[PBE+U] LiCrGe3O8 (Pc): lattice constant a = 7.477 Å, lattice constant b = 5.581 Å, lattice constant c = 10.81 Å, β of the conventional cell = 128.9 °
[LDA] Ca2H3PO6 (P-62m), +3.6% uniaxial strain along [0001]: volume = 9.9 Å³ per atom
[GGA-PBEsol] Sr2TiCoO6 (P4/mmm), +3% [001] uniaxial strain: density of states within about 0.2 eV of the Fermi level = 0.488 states/eV per atom, spin polarisation near the Fermi level = -89.17 %, uniaxial stress, positive in tension = 5.816 GPa
[GGA-PBE] IrPtNi2Si4 (Pm), under biaxial strain of +1% in the (100) plane: density of states within about 0.2 eV of the Fermi level = 0.294 states/eV per atom, energy relative to the unstrained cell = 2.248 meV/atom, mean in-plane stress, positive in tension = 2.700 GPa
[r²SCAN] rock-salt RbF (Fm-3m): formation energy = -2.89 eV per atom [measured: formation enthalpy = -549.3 kJ/mol (298 K)]
[GGA-PBEsol] HfTiN (Pmn21): density of states within about 0.2 eV of the Fermi level = 0.455 states/eV per atom
[PBEsol+D3] In5AlN6 (P3m1), +1.5% biaxial strain in the (0001) plane (remark: doubtful: the gap is so narrow that the bands may be crossed or inverted): computed band gap = 0.12 eV
[PBE+D3(BJ)] TaTi3Se8 (P-3m1), under biaxial strain of +3.6% in the (0001) plane, other dimensions fixed: mean distance to the nearest neighbour = 2.583 Å, shortest distance from Ta to its first shell of neighbours = 2.626 Å, longest distance from Ta to its first shell of neighbours = 2.626 Å
[GGA-PBE] Cu2AlGaO4 (P-3m1): elastic constant C33 = 485.6 GPa, elastic constant C44 = 33.80 GPa, Poisson's ratio (Hill average) = 0.313, longitudinal speed of sound in a polycrystal = 6.724 km/s, transverse speed of sound in a polycrystal = 3.508 km/s, elastic Debye temperature = 528.0 K
[PET-OMAD-S (machine-learned potential)] niobium dioxide (C2/m), -4.5% [001] uniaxial strain (remark: doubtful: it relaxed to a cell whose proportions differ from the given one's by over 8%): energy relative to the unstrained cell = 5.811 meV/atom, uniaxial stress, positive in tension = -6.619 GPa
[GGA-PBEsol] HZO (P-4m2), under biaxial strain of +0.8% in the (110) plane: energy relative to the unstrained cell = 1.621 meV/atom, mean in-plane stress, positive in tension = 3.312 GPa
[WC] HfNbTi2O8 (C2/m): largest spin moment on one atom = 0.231 μB
[GGA-PBE] CaPbHf2O6 (Amm2) (remark: doubtful: it includes the strain energy of another functional's geometry): energy relative to the P4/mmm structure = -31.84 meV/atom
[GGA-PBEsol] K3W2OBr10 (I4/mmm): formation energy = -1.22 eV per atom
[SevenNet-0 (machine-learned potential)] vacancy-ordered double perovskite cesium hexachlorostannate(IV): volume = 34.7 Å³ per atom [measured: volume = 30.77 Å³/atom (diffraction)]
[GGA-PBEsol] Ti2Te3S, sheet: density of states within about 0.2 eV of the Fermi level = 0.649 states/eV per atom